First-principles data

With r2SCAN, we obtain for GeNb3Se6 (P63/mcm, hexagonal) a mean atomic volume of 22.4 Å³ per atom.
Calculations on BiPdCa (F-43m, cubic) with r2SCAN+rVV10 yield a mean atomic volume of 25.2 Å³ per atom.
Calculations on Sn2PdBa (Cmcm, orthorhombic) with r2SCAN yield a mean atomic volume of 28.1 Å³ per atom.
Calculations on Sn2AgKI6 (R3, rhombohedral) with r2SCAN+rVV10 yield a mean atomic volume of 40.0 Å³ per atom.
In the lab, Fe2BaNaF9 (P21/c) shows a volume of 13.41 Å³/atom (diffraction). Calculations on Fe2BaNaF9 (P21/c, monoclinic) with r2SCAN+U yield a mean atomic volume of 13.4 Å³ per atom.
With r2SCAN+U, we obtain for V6CuO15 (P-1, triclinic) a mean atomic volume of 11.9 Å³ per atom.
With r2SCAN+rVV10, we obtain for ThCsSe2Cl (P21/m, monoclinic) a mean atomic volume of 37.2 Å³ per atom.
With r2SCAN+rVV10, we obtain for CoFr2S2 (Ibam, orthorhombic) a mean atomic volume of 32.2 Å³ per atom.